Computed values

With DFT (LDA), we obtain for Zn2Hg2SeTe3 in P3m1 a formation enthalpy of -0.28 eV per atom.
Calculations on BaMgAu2V2O8 in P-3 with B1WC yield an atomic volume of 13.4 Å³/atom.
Calculations on AgSn2Te3 in Immm (+3% uniaxial strain along [010]) with rMS-RPBEl yield a calculated bandgap of 0.00 eV.
With DFT (r2SCAN), we obtain for MgIn₂ZnF₆ in Fm3̄m a length of lattice vector a of 8.188 Å, a mass per unit volume of 5.244 g/cm³ and a mean distance to the closest neighbouring atom of 2.204 Å.
Calculations on Si₃Sb₄ in P6₃/m with PET-OMat-S (machine-learned potential) yield a shear modulus (VRH average) of 9.28 GPa, an isotropic Young's modulus in the Voigt–Reuss–Hill (VRH) scheme of 25.53 GPa, a C11 of 44.97 GPa, a C12 of 25.98 GPa, a C13 of 29.36 GPa and a C33 of 51.78 GPa.
With PBEsol+SOC, we obtain for Os₄Al₃Si in P4/mmm (constrained to the Fe₄Al₃Si lattice) a density of states within about 0.2 eV of the Fermi energy of 0.419 states/eV per atom.
In experiments on unstrained CaF2 (cubic, Fm-3m), the density is 3.18 g/cm³ (293 K). With DFT (r2SCAN), we obtain for CaF₂ (calcium fluoride) in Fm3̄m (+1% axial strain in the [110] direction) a mass per unit volume of 3.210 g/cm³, a mean distance to the closest neighbouring atom of 2.350 Å, a min. Ca–1NN distance of 2.350 Å, a longest Ca bond length in the first coordination shell of 2.367 Å and a mean ε_trans of -0.302 %.
With Stillinger-Weber (force field), we obtain for Cd₃ZnSTe₃ in P3m1 a K0 of 49 GPa.
When ScAlO3 (Pnma) is measured, the volume is 9.30 Å³/atom (293 K, diffraction). Calculations on ScAlO₃ (scandium aluminate) in P2₁/m with rigid-ion Morse (force field) yield an atomic volume of 11.6 Å³/atom.
Calculations on Si3C in C2/m (+1.5% biaxial strain in the (001) plane, other dimensions held) with Tersoff (force field) yield a strain energy of 6.035 meV per atom and a mean in-plane stress (negative in compression) of 4.310 GPa.
Calculations on BaSc2La in P4/mmm with DFT (LDA) yield a calculated bandgap of 0.00 eV.
Calculations on A15 vanadium-gallium (biaxial ε∥ = -1.5%, (001) plane) with DFT (r2SCAN) yield a lowest q = 0 optical phonon frequency ν_opt (minus sign if imaginary) of 80.52 cm^-1.